Simulation summary

Compound & Symmetry & System & Theory & Remark & Calculated E$_{gap}$ [eV] & measured \\
\hline
AuLaOS$_2$ & P2$_1$ & - & PBEsol0 & - & 2.8 & - \\
AlSb & P63/mmc & - & PBEsol+D3 & - & 0.0 & AlSb (phase not stated): band gap = 1.6 eV (indirect, conduction minimum near X) \\
Ca$_2$FeO$_3$ & Immm & - & hybrid DFT (HSE06) & not the ground state & 3.1 & - \\
AgCu$_2$Se$_4$V & P$\bar{4}$2m & - & r²SCANh & - & 1.5 & - \\
PbS$_4$TeZn$_4$ & R3m & - & hybrid DFT (HSE06) & doubtful & 0.2 & - \\
HfTiZrNi4Sb4 & I-4 & - & DFT-PBEsol & - & 0.7 & - \\
Se$_7$TaY$_3$ & Cmcm & - & DD-PBE0 & - & 0.9 & - \\
CF$_2$N$_2$Sr$_2$ & P$\bar{3}$m1 & - & hybrid DFT (HSE06) & - & 5.0 & - \\
CdKNaTe$_2$ & I$\bar{4}$m2 & - & DD-r²SCANH+SOC & - & 2.2 & - \\
InO$_6$Sr$_2$Ta & C2/m & - & hybrid DFT (HSE06) & - & 5.8 & InO6Sr2Ta (P21/c): band gap = 3.84 eV (powder, diffuse reflectance) \\
Cl$_3$Sn & C2/m & under an applied pressure of 6 GPa & r²SCAN+D3(BJ) & doubtful: the cells may differ in a second way, such as a distortion that only some of them made, so their differences needn't come from the stated change & 2.1 & - \\
AlBO$_4$Zn & I$\bar{4}$ & -0.8% (001) biaxial strain & hybrid DFT (HSE06) & - & 6.1 & - \\